Calculated properties

When 2H-WSe2 in P63/mmc (under biaxial strain of -1.2% in the (0001) plane) is calculated with PBE+D3(BJ), the volume per atom is 19.4 Å3/atom. Experimentally, unstrained WSe2 (P63/mmc) has a volume of 20.26 Å³/atom (diffraction). When tetragonal Pb3MgSnS5 in I4mm (under biaxial strain of +1% in the (100) plane) is calculated with LDA, the volume per atom is 23.4 Å3/atom. When orthorhombic FeNiB2 in Imma is calculated with PET-OMat-S (machine-learned potential), the volume per atom is 7.9 Å3/atom. When pyrochlore Bi2Sn2O7 (at 3 GPa) is calculated with SevenNet-0 (machine-learned potential), the volume per atom is 13.8 Å3/atom.